DFT results

Cd4Zn2S3Se3 (C2/m, #12) by SOGGA → density of states within about 0.4 eV of the Fermi energy 0.213 states/eV per atom
Si4CSn2Ge (P1, #1), ordered, space group Cm, 100% unlike pairs by GGA-PBEsol → density of states within about 0.4 eV of the Fermi energy 0.215 states/eV per atom
TaWS5 (C2/c, #15) by GGA-PBEsol → density of states within about 0.4 eV of the Fermi energy 0.541 states/eV per atom
Ta3NbW2C3 (P3m1, #156), ordered, space group P3m1, 12% unlike pairs by r2SCAN+SOC → density of states within about 0.4 eV of the Fermi energy 0.326 states/eV per atom, E − E(P3m1 order, 0% unlike pairs) -9.155 meV per atom
Zr4Ir4Si3Ge (Pm, #6), -4.5% uniaxial deformation along [100], cell otherwise fixed by r2SCAN+SOC → density of states within about 0.4 eV of the Fermi energy 0.505 states/eV per atom
ZrMn6AlIn3Sn2 (P-6m2, #187), spin polarisation off by optB88-vdW → density of states within about 0.4 eV of the Fermi energy 1.498 states/eV per atom
Rb3NiO2 (P4_2/mnm, #136), spin polarisation off by DFT-LDA → density of states within about 0.4 eV of the Fermi energy 0.964 states/eV per atom
Mg2NiS4 (Imma) by DFT-LDA → density of states within about 0.4 eV of the Fermi energy 0.459 states/eV per atom
MgFeIr (Imma, #74), up-up-down-down spin configuration by GGA-PBEsol → density of states within about 0.4 eV of the Fermi energy 0.913 states/eV per atom, maximum atom-resolved spin moment 2.144 Bohr magnetons, energy relative to the FM-initialized state 26.95 meV per Fe atom
Sc3SbTe2 (C2/m, #12), Immm-type ordering by GGA-PBEsol → density of states within about 0.4 eV of the Fermi energy 0.607 states/eV per atom
Sc8SnGe3N2 (Amm2) by DFT-LDA → density of states within about 0.4 eV of the Fermi energy 0.654 states/eV per atom
TiReSe4 (P-3m1, #164), cell parameters taken from TiReS4 by rev-vdW-DF2 (remark: doubtful: the average over energy may be far from the value at the Fermi level itself, and can even change the other way) → density of states within about 0.4 eV of the Fermi energy 0.709 states/eV per atom
Ni4Cu5Sn3 (P3m1, #156), (11-20) in-plane biaxial strain of -0.5% by GGA-PBEsol → density of states within about 0.4 eV of the Fermi energy 0.463 states/eV per atom, strain energy Es 0.500 meV per atom, average in-plane normal stress (+ tensile, − compressive) -1.238 GPa
Ni2Mo3O8 (P63mc), +2% biaxial strain in the (0001) plane, other dimensions held by GGA-PBEsol (remark: doubtful: this method may have relaxed the cell to another structure than the given one) → density of states within about 0.4 eV of the Fermi energy 0.423 states/eV per atom, spin polarisation near the Fermi level -38.99 %, maximum atom-resolved spin moment 1.469 Bohr magnetons, strain energy Es 12.17 meV per atom, average in-plane normal stress (+ tensile, − compressive) 8.908 GPa; vs experiment: unstrained Ni2Mo3O8 (hexagonal, polar honeycomb M2Mo3O8 type, P63mc): ordered moment = 1.1 μB (single crystal, for Ni, 2 K, single-crystal neutron diffraction)
Zr2NbMoS8 (Imm2) by rVV10 → density of states within about 0.4 eV of the Fermi energy 0.351 states/eV per atom
MnCoNi14 (Amm2), -3.6% uniaxial strain along [010] by HSE → density of states within about 0.4 eV of the Fermi energy 0.299 states/eV per atom, spin polarisation near the Fermi level -26.16 %, maximum atom-resolved spin moment 3.793 Bohr magnetons
CaCuP (Amm2, #38) by DFT-LDA → density of states within about 0.4 eV of the Fermi energy 0.252 states/eV per atom
Sr3CaAu6Ag2 (F222, #22), pressurized to 1 GPa by r²SCAN → density of states within about 0.4 eV of the Fermi energy 0.336 states/eV per atom
TaNb2WS8 (Imm2, #44) by r2SCAN-L → density of states within about 0.4 eV of the Fermi energy 0.572 states/eV per atom
Pt2CoPdNi4Si4 (Amm2, #38), (001) in-plane biaxial strain of +0.5% by SOGGA11 → density of states within about 0.4 eV of the Fermi energy 0.449 states/eV per atom, strain energy Es -0.157 meV per atom, average in-plane normal stress (+ tensile, − compressive) 1.338 GPa
Sc6AsP2Sb3 (C2/m), -1.5% biaxial strain in the (010) plane, other dimensions held by GGA-PBEsol → density of states within about 0.4 eV of the Fermi energy 0.266 states/eV per atom, strain energy Es 6.191 meV per atom, average in-plane normal stress (+ tensile, − compressive) -3.219 GPa
PtPdSb4 (Imma) by GGA-PBEsol → density of states within about 0.4 eV of the Fermi energy 0.330 states/eV per atom, ΔE vs. P4/mmm order 0.540 meV per atom
Ni6CuAgGa4 (I4/mmm, #139), (100) plane strained biaxially by +3%, remaining dimensions unchanged by r²SCAN → density of states within about 0.4 eV of the Fermi energy 0.509 states/eV per atom, strain energy Es 23.68 meV per atom, average in-plane normal stress (+ tensile, − compressive) 9.597 GPa
HfPtCuIn (P4_222, #93) by mBEEF → density of states within about 0.4 eV of the Fermi energy 0.453 states/eV per atom